DFT results

TaCl4 (C2/m) was studied in PBE, where its cell volume per atom equals 32 Å³ per atom. As measured, it has a volume of 24.57 Å³/atom (diffraction).
Within AM05, TaFe2 (P6_3/mmc, no. 194) is found to have a net spin moment of 0.1 Bohr magnetons per atom.